Computed values

Formula	Space group	Case	Method	Calculated bandgap energy [eV]	expt.
O8P2SrTi	P-3	-	HISS+SOC	5.25	O8P2SrTi (phase not stated): optical gap = 3.6 eV (UV absorption edge, UV-Vis absorption)
ordered InP0.25Sb0.75	P-4m2	-	DFT-HSE06	0.35	-
AgAsSr4	P2/m	-	SOGGA	0.00	-
AlIn2AuO6	P-1	-	r2SCAN0+SOC	4.69	-
CuTe2Y	R3m	at the lattice parameters of CuInTe2	evGW@r2SCAN	0.60	unstrained CuTe2Y (low-temperature trigonal, P-3m1): band gap = 0.6 eV (ceramic)
molybdenum diarsenide (MoAs2)	C2/m	external pressure of 10 GPa	DFT-PBEsol	0.00	MoAs2 (C2/m) at ambient pressure: band gap = 0 eV (a metal, no gap)
rocksaline MgMoN2	-	+1% [0001] uniaxial strain	r2SCAN+SOC	0.94	-
zircon lutetium orthovanadate	-	+1% [110] uniaxial strain	DD-RSH-CAM+SOC	6.09	unstrained LuVO4 (I41/amd): band gap = 3.76 eV (optical absorption)
LuBi2O4Cl	P4/mmm	-	HSEsol	2.32	-
AsGa3P2	P-4m2	-	HSE12	2.24	-
Ga2Sb2TeS3Se2	P1	-	HISS	2.29	-
AlGaInN3	P3m1	-1% biaxial strain parallel to (11-20)	DFT-PBEsol	0.81	-